DFT-PBEsol run on ZrCoPt₂, (100)-oriented slab, about 8 Å thick ({110} on the underlying tetragonal axes), with Ir for the outermost Co finished: average DOS within approximately ±0.2 eV of the Fermi level = 0.814 states/eV per atom, spin polarisation in the vicinity of the Fermi level = -20.37 %, maximum spin magnetic moment on a single atom = 1.267 Bohr magnetons
DFT-r2SCAN run on CaScPt2Al [I-4m2], neutral Ca-on-Sc antisite, 45-atom cell finished: average DOS within approximately ±0.4 eV of the Fermi level = 0.517 states/eV per atom
DFT-r2SCAN run on AgAl [P6₃/m, hexagonal] finished: mean atomic volume = 18 Å³ per atom [experimental value: AgAl (R-3m): volume 17.18 Å³/atom (diffraction)]
DFT-r2SCAN run on Na₂CdSnBr₆ [R3, rhombohedral], neutral antisite Br on the Na sublattice (site 1 of 2), 30-atom cell, from the pure elements finished: formation energy E_f = 3.9 eV
HSEsol run on ReSeTe [P1̄, triclinic], atomically thin sheet, 1 layer finished: E_vac − E_CBM = 3.7 eV
TM run on Y3Ni [Pnma], (110) surface, 8.3 Å film finished: E_vac − E_F = 3.3 eV
SevenNet-0 (machine-learned potential) run on Rb₂PuCl₆(101̄0) slab [P3̄m1, trigonal], 12.5 Å film finished: specific surface energy = 0.1 J m-2
HISS+SOC run on MgAuZn₂(100) slab [I4/mmm, tetragonal], 8.1 Å film finished: E_vac − E_F = 4.0 eV
rev-vdW-DF2 run on TaW3Se8 [Pmm2], neutral Se vacancy (site 3 of 4), 24-atom cell finished: average DOS within approximately ±0.4 eV of the Fermi level = 0.211 states/eV per atom
revTPSS run on NaPSe3 [C2/m] (remark: doubtful) finished: effective mass of electrons = 1.39 m0
MS-B86bl run on Nb₂RhAl₃ [P6₃/mmc, hexagonal] finished: average DOS within approximately ±0.4 eV of the Fermi level = 0.565 states/eV per atom
DFT-HSE06 run on ScIrCoGa(110) slab [F4̄3m, cubic], 6.4 Å film finished: calculated band gap E_g = 0.0 eV
DFT-r2SCAN run on SrHfIr₂Al(100) slab [I4̄m2, tetragonal], 17.0 Å film finished: calculated band gap E_g = 0.0 eV
DFT-HSE06 run on PdGeS [Pca21], P substituting for Ge, 1 in 8 finished: ΔE_sub = 0.5 eV
r2SCAN+D3(BJ) run on laitakarite (Bi4Se3) [R-3m] finished: a-axis lattice constant = 4.271 angstrom, unit cell dimension c = 40.67 angstrom [experimental value: a = 4.27, c = 40 Å (hexagonal axes, R-3m, single crystal, X-ray diffraction)]
DFT-r2SCAN run on CsNaPH [P3m1, trigonal], substitutional Ca impurity at the Na site, 1 in 9 finished: ΔE_sub = 0.0 eV